Lu4S [R-3m]
functional: DFT-LDA
density of states within about 0.2 eV of the Fermi energy: 1.128 states/eV per atom

SnO2 [Ibam], at 6 GPa
functional: HSE06+D3
remark: without LO-TO splitting
highest-frequency Γ mode without LO–TO splitting: 712 cm-1
observed: SnO2 (rutile, P42/mnm) at ambient pressure: highest zone-centre phonon = 782 cm⁻¹ (single crystal, B2g)

Ca2La4Pd5Pt [#139]
functional: HISS
calculated electronic band gap: 0.00 eV

CsCdGaCl6 [#149]
functional: r2SCAN meta-GGA
average volume per atom: 32.2 Å^3/atom

Cd2HgS2Se [#8]
functional: M08-HX
calculated electronic band gap: 3.52 eV

Li3AsO4 (lithium arsenate) [#121]
functional: HSE06 hybrid DFT
conduction-band effective mass: 0.56 m₀

SrMg2H6 [#162], -2.25% equibiaxial strain in (11-20), other strain components zero
functional: PET-MAD-S 1.6 (machine-learned potential)
softest optical mode frequency at q = 0 (negative if unstable): -38.91 cm-1

Hf2ZrVN4 [Pmmm]
functional: SevenNet-l3i5 (machine-learned potential)
bulk modulus K: 250 GPa

3R-molybdenum diselenide, under uniaxial strain of +1.5% in the [11-20] direction, other dimensions fixed
functional: rev-vdW-DF2
remark: without LO-TO splitting
highest-frequency Γ mode without LO–TO splitting: 339 cm-1
observed: MoSe2 (2H, P63/mmc): highest zone-centre phonon = 353 cm⁻¹ (few layers, film, 2 layers, 300 K, confocal Raman)

Cs2SeI4 [#139]
functional: r2SCAN meta-GGA
softest optical mode frequency at q = 0 (negative if unstable): 15.42 cm-1
mean electronic dielectric constant ε_∞: 3.570
mean long-wavelength refractive index: 1.889

MgHg3S4 [P-43m]
functional: r2SCAN meta-GGA
conduction-band effective mass: 0.10 m₀

YNbO4 (yttrium niobate) [#13]
functional: HSE06 hybrid DFT
calculated electronic band gap: 5.05 eV
observed: YNbO4 (monoclinic fergusonite, C2/c): band gap = 4.56 eV (powder, 300 K, diffuse reflectance)